| Crystal | Symmetry | Case | Method | Remark | Result | experiment |
|---|---|---|---|---|---|---|
| FeNiAs | P31m | - | r2SCAN meta-GGA | not the ground state | electronic density of states near the Fermi level (within about 0.4 eV) 0.604 states/eV per atom; spin polarisation in the vicinity of the Fermi level -27.21 %; largest local magnetic moment (spin contribution) 2.880 μB | - |
| ScZrAl(100) | I4mm | slab thickness = 11.0 Å | DFT (PBEsol) | - | surface energy per unit area 1.82 J m-2 | - |
| BaZn | P63/mmc | - | HSE06 hybrid DFT | - | theoretical E_gap 0.00 eV | - |
| Sr2CoPdN | P4/mmm | K replacing Sr (K_Sr), 1 in every 12 substituted | DFT-LDA | doubtful: it includes the strain energy of another functional's geometry | substitution energy 2.00 eV | - |
| Au4Cu3In | C2/m | neutral antisite Cu on the Au sublattice (Cu_Au), supercell of 32 atoms | BEEF-vdW | - | electronic density of states near the Fermi level (within about 0.4 eV) 0.301 states/eV per atom | - |
| YNi2Zn3 | P6/mmm | Lu replacing Y (Lu_Y), 1 in every 6 substituted | OFR2 | - | electronic density of states near the Fermi level (within about 0.4 eV) 0.591 states/eV per atom | - |
| NdBr3 | Cmcm | sheet, 1 layer | mTASK | - | directionally averaged hole effective mass (harmonic mean) 0.571 mₑ; largest local magnetic moment (spin contribution) 2.935 μB | - |
| PdCrO4 | I41md | (110) surface, 4.5 Å film | r2SCAN+rVV10 | - | electron affinity (EA) 6.13 eV | - |
| Ti3RhCo4Ir4 | P2/m | - | HSE06 hybrid DFT | doubtful: the cell isn't fully relaxed | enthalpy of formation -0.66 eV atom⁻¹ | - |
| RhPd3(100) | I4/mmm | slab thickness = 5.8 Å | DFT (PBEsol) | - | E_vac − EF 5.19 eV | - |
| Hf3CdHg2Ga6 | C2/m | - | MACE-MPA-0 (machine-learned potential) | - | K0 98 GPa | - |
| Mn2IrAl | F-43m | - | HSE06 hybrid DFT | - | electronic density of states near the Fermi level (within about 0.2 eV) 0.215 states/eV per atom; spin polarisation in the vicinity of the Fermi level 38.37 %; largest local magnetic moment (spin contribution) 4.161 μB | - |
| Fr2TeS2 | Cmc21 | - | DFT (PBEsol) | - | enthalpy of formation -0.80 eV atom⁻¹ | - |
| LiBaGaP2(100) | C2/m | slab thickness = 10.8 Å | r2SCAN+D3(BJ)-ATM | doubtful: it includes the strain energy of another functional's geometry | surface energy per unit area 1.07 J m-2 | - |
| TaNbNi | Fmmm | (110) surface, 6.3 Å film | r2SCAN meta-GGA | - | E_vac − EF 4.21 eV | - |
| Na2AgTl3S6 | C2/m | - | DFT (PBEsol) | - | Hill shear modulus 23.03 GPa; VRH Young's modulus 59.67 GPa; highest zone-center phonon frequency of the computed cell 252.7 cm^-1; Poisson's ratio (Voigt–Reuss–Hill average) 0.295; longitudinal sound speed in the polycrystalline material 3.555 km s⁻¹; speed of sound (shear waves, polycrystal) 1.916 km s⁻¹ | - |
| Sb2Se3 | P21/c | two-dimensional (2D) nanosheet, 1L nanosheet | r2SCAN+D3(BJ) | - | cleavage energy 0.37 J m-2 | - |
| KAgCdS2 | P2/c | neutral Cd vacancy, 30-atom cell | HSE06 hybrid DFT | - | theoretical largest eigenvalue gap in the neighborhood of the Fermi level 2.652 eV; theoretical occupied-unoccupied gap 2.652 eV | undoped KAgCdS2 (alloy, P-3m1): band gap 1.92 eV (diffuse reflectance) |
| BaV2O6 | C2/m | - | r2SCAN meta-GGA | - | theoretical largest eigenvalue gap in the neighborhood of the Fermi level 3.214 eV; theoretical occupied-unoccupied gap 3.214 eV | - |
| YFeF6 | C2/m | two-dimensional (2D) nanosheet, thickness of 2 layers | r2SCAN meta-GGA | - | largest local magnetic moment (spin contribution) 4.128 μB | - |
| BaIrPtO6(11-20) | P312 | slab thickness = 10.6 Å | DFT (PBEsol) | - | surface energy per unit area 1.01 J m-2 | - |
| SrCaInN | Cmcm | - | TM | - | electronic density of states near the Fermi level (within about 0.4 eV) 0.371 states/eV per atom | - |
| HfZrAu2 | P4mm | - | HSE06 hybrid DFT | - | electronic density of states near the Fermi level (within about 0.4 eV) 0.411 states/eV per atom; Hill shear modulus 68.69 GPa; VRH Young's modulus 177.8 GPa; C11 201.2 GPa; C12 119.5 GPa; C13 111.2 GPa | - |
| Ca2Ir2GaSi | P4mm | - | DFT-LDA | - | electronic density of states near the Fermi level (within about 0.4 eV) 0.433 states/eV per atom | - |